Experiment gives InP (F-43m) a bulk modulus of 71 GPa (from measured elastic constants). zinc-blende InP [F-43m] was studied in r2SCAN+D4, where its bulk modulus equals 70 GPa.
In the lab, AlTa2C (P63/mmc) shows a bulk modulus of 251 GPa (MAX phase). AlTa2C MAX phase [P6_3/mmc] was studied in rev-vdW-DF2, where its bulk modulus equals 199 GPa.
In experiments on SrN2O6 (Pa-3), the bulk modulus is 33.7 GPa (at 293 K). SrN2O6 [Pa-3] was studied in optB88-vdW, where its bulk modulus equals 38 GPa.
Within revPBE+D3, δ′-LiAl3 [Pm-3m] is found to have a bulk modulus of 76 GPa.
When MgBaF4 (Cmc21) is measured, the bulk modulus is 60.65 GPa (orthorhombic, 293 K, adiabatic, Hill average of measured single-crystal constants, ultrasonic pulse). Within hybrid DFT (HSE06), MgBaF4 [Cmc2_1] is found to have a bulk modulus of 61 GPa.
As measured, VB2 (P6/mmm) has a bulk modulus of 262 GPa (high-pressure X-ray diffraction). AlB2-type VB2 [P6/mmm] was studied in vdW-DF-cx, where its bulk modulus equals 291 GPa.
In the lab, Al3Sc (Pm-3m) shows a bulk modulus of 91.5 GPa (L12 ordered cubic, 298 K). L12 Al3Sc [Pm-3m] was studied in PBE0, where its bulk modulus equals 94 GPa.
Measurements on SnNiTi (F-43m) find a bulk modulus of 124.9 GPa. half-Heusler SnNiTi was studied in r2SCAN, Reuss's bound at 300 K, where its bulk modulus equals 133 GPa.
In experiments on AlN (P63mc), the bulk modulus is 210 GPa (wurtzite, 300 K, adiabatic, derived from single-crystal stiffnesses). AlN was studied in r2SCAN0, where its bulk modulus equals 222 GPa.
Mn7SiO12 [I4_1/acd] was studied in r2SCAN+D4, where its bulk modulus equals 190 GPa.
In experiments on Ru4PrP12 (Im-3), the bulk modulus is 207 GPa (filled skutterudite). skutterudite Ru4PrP12 was studied in DFT (LDA), where its bulk modulus equals 186 GPa.
Within vdW-DF2, L12 Ni3Fe [Pm-3m] is found to have a bulk modulus of 157 GPa.
As measured, B4C (R-3m) has a bulk modulus of 255 GPa. Within vdW-DF3-opt2, rhombohedral B4C is found to have a bulk modulus of 230 GPa.
AlSrLiF6 [P-31c] was studied in DFT (r2SCAN), where its bulk modulus equals 66 GPa.
Experiment gives HoVO4 (I41/amd) a bulk modulus of 143 GPa (powder, high-pressure X-ray diffraction in argon). Within B3LYP, HoVO4 [I41/amd] is found to have a bulk modulus of 136 GPa.
Experimentally, NiF2 (P42/mnm) has a bulk modulus of 119 GPa. Within r2SCAN+D4, rutile NiF2 [P4_2/mnm] is found to have a bulk modulus of 129 GPa.
Experiment gives CoTi (Pm-3m) a bulk modulus of 154 GPa. Within r2SCAN+rVV10, B2 CoTi [Pm-3m] is found to have a bulk modulus of 165 GPa.
Measurements on ZnCO3 (R-3c) find a bulk modulus of 124 GPa. Within BEEF-vdW, smithsonite (ZnCO3) [R-3c] is found to have a bulk modulus of 105 GPa.
Al2W3O12 [Pbcn] was studied in revTPSS, where its bulk modulus equals 57 GPa.
Within PET-OMat, Reuss's bound at 300 K, on a structure that the potential relaxed and DFT didn't, Co2Sr2O5 [Ima2] is found to have a bulk modulus of 92 GPa.
Experimentally, ZnS (P63mc) has a bulk modulus of 76 GPa (single crystal). Within BLYP, wurtzite ZnS [P63mc] is found to have a bulk modulus of 60 GPa.
When SnO2 (P42/mnm) is measured, the bulk modulus is 212.3 GPa (rutile). cassiterite (SnO2) was studied in rev-vdW-DF2, where its bulk modulus equals 183 GPa.
Experimentally, TiSrO3 (Pm-3m) has a bulk modulus of 174 GPa (cubic perovskite, adiabatic). Within DFT (PBE), cubic TiSrO3 [Pm-3m] is found to have a bulk modulus of 171 GPa.
In the lab, CoAl (Pm-3m) shows a bulk modulus of 162 GPa. Within B3LYP, B2 CoAl [Pm-3m] is found to have a bulk modulus of 129 GPa.